DFT results

CrPt5P (#123), opposite spins on successive (001) layers | DFT (r2SCAN) | density of states within about 0.4 eV of the Fermi level 0.718 states/eV per atom | largest spin moment on one atom 3.438 μB | energy relative to the ferromagnetic start 38.67 meV per Cr atom
Al4Zr2C5 (#166), -0.75% isotropic strain within the (10-10) plane | vdW-DF2 | density of states within about 0.4 eV of the Fermi level 0.164 states/eV per atom
Nb10Mo (C2/m), at 8 GPa | hybrid DFT (HSE06) | density of states within about 0.4 eV of the Fermi level 0.985 states/eV per atom
W3ZrS6Te2 (#44) | optB88-vdW | density of states within about 0.4 eV of the Fermi level 0.414 states/eV per atom
MoNbCN (#123) | DFT (PBEsol) | density of states within about 0.4 eV of the Fermi level 0.578 states/eV per atom
MnRh2WO8 (#65), -3.6% (100) biaxial strain, out-of-plane dimension fixed | OFR2 | density of states within about 0.4 eV of the Fermi level 0.365 states/eV per atom | spin polarisation near the Fermi level 5.52 % | largest spin moment on one atom 2.500 μB
NbAu6Ni (#123) | WC | density of states within about 0.4 eV of the Fermi level 1.274 states/eV per atom
WNb3S7Te (#6), +2.4% isotropic strain within the (001) plane | DFT (LDA) | density of states within about 0.4 eV of the Fermi level 0.614 states/eV per atom
Hg3Sn3S2Te4 (#99), using the Pb3Sn3S2Te4 cell parameters | DFT (PBEsol) | density of states within about 0.4 eV of the Fermi level 0.403 states/eV per atom
VWS4 (#12) | rVV10 | density of states within about 0.4 eV of the Fermi level 0.526 states/eV per atom
Au2Sn3Pb (Pn-3m) | LAK (remark: doubtful: the k-mesh, or the interpolation on it, may be too coarse) | density of states within about 0.4 eV of the Fermi level 0.519 states/eV per atom
CdMnOS (#59), FM configuration | OFR2 | density of states within about 0.4 eV of the Fermi level 0.287 states/eV per atom | spin polarisation near the Fermi level 27.38 % | largest spin moment on one atom 4.037 μB
SrCu4Sn2 (#140), +2.4% isotropic strain within the (001) plane | hybrid DFT (HSE06) | density of states within about 0.4 eV of the Fermi level 0.255 states/eV per atom | mean in-plane stress, positive in tension 3.386 GPa
SnVPt2Se8 (#10) | DFT (r2SCAN) | density of states within about 0.4 eV of the Fermi level 0.290 states/eV per atom | spin polarisation near the Fermi level 43.06 % | largest spin moment on one atom 1.619 μB
C24H12Cl4N4O2S8 (#2), P = 6 GPa | BEEF-vdW | density of states within about 0.4 eV of the Fermi level 0.067 states/eV per atom
TaWSn2S8 (P3m1) | r2SCAN+D3(BJ) | density of states within about 0.4 eV of the Fermi level 0.208 states/eV per atom
Hf2W2SSe7 (#156) | r2SCAN+rVV10 | density of states within about 0.4 eV of the Fermi level 0.316 states/eV per atom
W2VSnS8 (Imm2) | DFT (LDA) | density of states within about 0.4 eV of the Fermi level 0.321 states/eV per atom | spin polarisation near the Fermi level 11.31 % | largest spin moment on one atom 0.728 μB
TaAg2Al2Ge (#139) | DFT (r2SCAN) | density of states within about 0.4 eV of the Fermi level 0.343 states/eV per atom
MnPb4 (#69) | PBEsol+SOC (remark: not the ground state) | density of states within about 0.4 eV of the Fermi level 0.645 states/eV per atom | largest spin moment on one atom 3.281 μB | largest orbital moment on one atom, in size 0.151 μB
Mo2CoPtAl8 (#146) | DFT (PBEsol) | density of states within about 0.4 eV of the Fermi level 0.400 states/eV per atom
YNi4B (#191), P = 2.5 GPa | r2SCAN+rVV10 | density of states within about 0.4 eV of the Fermi level 0.550 states/eV per atom
CoAu2SnIn (#156), moments aligned ferromagnetically | DFT (LDA) | density of states within about 0.4 eV of the Fermi level 0.700 states/eV per atom | spin polarisation near the Fermi level -36.90 % | largest spin moment on one atom 0.690 μB
NbWS3Se (#156) | optB86b-vdW | density of states within about 0.4 eV of the Fermi level 0.385 states/eV per atom
Ti2PtAl3 (#194), +3% isotropic strain within the (0001) plane | WC | density of states within about 0.4 eV of the Fermi level 0.925 states/eV per atom | spin polarisation near the Fermi level -7.89 % | largest spin moment on one atom 0.463 μB
Hf2NbTe6 (P-31c) | r2SCAN+D3(BJ) | density of states within about 0.4 eV of the Fermi level 0.512 states/eV per atom | energy relative to the P-31m order with 67% unlike pairs 0.336 meV/atom
Fe5Ni6Al (Immm), +1.5% uniaxial strain along [001] | BEEF-vdW | density of states within about 0.4 eV of the Fermi level 0.745 states/eV per atom | spin polarisation near the Fermi level -44.13 % | largest spin moment on one atom 2.655 μB
In6N3P2As (#25) | hybrid DFT (HSE06) | density of states within about 0.4 eV of the Fermi level 0.126 states/eV per atom
HfMn3Mg8 (#156) | DFT (PBEsol) | density of states within about 0.4 eV of the Fermi level 0.771 states/eV per atom | spin polarisation near the Fermi level -53.55 % | largest spin moment on one atom 3.844 μB
Al3Se3S (R-3m) | TM | density of states within about 0.4 eV of the Fermi level 0.251 states/eV per atom
YCo3 (R-3m) | DFT (r2SCAN) | density of states within about 0.4 eV of the Fermi level 1.034 states/eV per atom | spin polarisation near the Fermi level -65.92 % | largest spin moment on one atom 1.690 μB; vs experimental value: ordered moment = 0.4 μB (single crystal, for Co, polarised neutron diffraction)
Mn4Co8SnPb3 (#221), uniaxial strain ε = +1.6% along [001] | DFT (PBEsol) | density of states within about 0.4 eV of the Fermi level 0.521 states/eV per atom | spin polarisation near the Fermi level 31.20 % | largest spin moment on one atom 3.312 μB | energy relative to the unstrained cell 1.338 meV/atom | uniaxial stress, positive in tension 2.004 GPa